Simulation summary

compound; symmetry; system; functional; remark; result; measured
Ca4Al2As2Se3; R-3m; -; DFT (r2SCAN); -; net spin moment 0.00 μB/atom; -
RbK2Li9Nb12O24; P-31m; -; DFT (r2SCAN); -; cell volume per atom 10.3 Å³/atom; -
Sr4AgAsSeS2; P63/mmc; -; hybrid DFT (HSE06); -; net spin moment 0.00 μB/atom; -
BLiO₆Si₂; I-42d; -; DFT (r2SCAN); -; "shear modulus G 56 GPa; tensile modulus 133 GPa"; -
Ag2CdSnSe4; I-4; -; DFT (r2SCAN); -; electronic dielectric permittivity ε_el (r2SCAN meta-GGA) 9.04; -
Mg₇O₉Ru₂; P-31m; -; DFT (r2SCAN); -; cell volume per atom 9.5 Å³/atom; -
ordered HfGa₀.₅Al₀.₅; P4/mmm; -; DFT (r2SCAN); -; "degree of current spin polarization (negative when minority-spin dominated) 0.00 %; minimum plasma frequency over all directions 5.13 eV; maximum plasma frequency over all directions 6.06 eV; resistivity–MFP product 9.6 10⁻¹⁶ Ω m²; resistivity–mean free path product along the most favorable axis 8.7 10⁻¹⁶ Ω m²; resistivity scaling figure of merit ρ_0 × λ (worst axis) 11.8 10⁻¹⁶ Ω m²"; -
AgBa₃O₉Ru₂; P6₃/mmc; -; DFT (r2SCAN); -; "density ρ 6.53 g/cm³; signed distance to the hull of all other phases (positive above) 0 meV per atom; atomization energy per atom 5.03 eV/atom; Fermi-level density of states 0.21 per eV per atom"; -
InSb; -; -; r²SCAN+rVV10; -; "shear modulus G 22 GPa; tensile modulus 58 GPa"; shear modulus 22.1 GPa (isotropic average of measured elastic constants), Young's modulus 61.9 GPa (zincblende, isotropic polycrystal average)
calcite-type BGaO₃; R-3c; -; DFT (r2SCAN); -; signed distance to the hull of all other phases (positive above) -28 meV per atom; -
BBe₇Co₄Ta₃ (311) surface; Fm-3m; nonmagnetic calculation; DFT (r2SCAN); -; surface energy σ 3.05 J m-2; -
H-type La2Si2O7; P-1; neutral Si vacancy, Si-rich; DFT (r2SCAN); -; ΔE_f 11.59 eV; -
ScHfCuAl3; P-3m1; -; r²SCAN, from the Fermi surface; -; ⟨ħω_p⟩ 2.56 eV; -
As₂KRh₂ (001) surface; I4/mmm; sites: 2; RPA, on RPBE's structures; -; CO adsorption energy (RPA) -0.10 eV; -
W3Al; Pm-3n; (211) surface; DFT (r2SCAN); -; work function Φ 4.45 eV; -
LaAsO4; I41/amd; -; hybrid DFT (HSE06); without LO-TO splitting; highest-frequency Γ mode without LO–TO splitting 872 cm-1; -
As₃Ge₂PZn₂; C2; -; DFT (r2SCAN); -; net spin moment 0.00 μB/atom; -
Ca₃OSn (11-20) surface; R-3m; -; DFT (r2SCAN); -; surface energy σ 0.99 J m-2; -
Al₂N₄NaTa; P-3m1; -; r²SCAN+rVV10; -; bulk modulus B_0 164 GPa; -
Ba₂BiInO₆; Fm-3m; -; hybrid DFT (HSE06); -; calculated VBM–CBM gap 0.88 eV; -
AlCu₄Ga₃Te₈; C2; -; r²SCAN+rVV10; -; ΔE_f -0.34 eV/atom; -
Fe₃Ge; Fm-3m; -; DFT (r2SCAN); -; ΔE_f -0.01 eV/atom; -
CsRbSi4O9; P63; (11-23) surface; DFT (r2SCAN); perhaps lowered by a distortion; surface energy σ 1.31 J m-2; -
Bi₅Co₄K₃Se₂Y₂Zr₄; R3m; -; r²SCAN+rVV10, with faces that a learned potential relaxed and DFT didn't; -; energy of formation of a 5 nm nanocrystal based on surface slabs optimised with an ML potential instead of DFT -0.602 eV/atom; -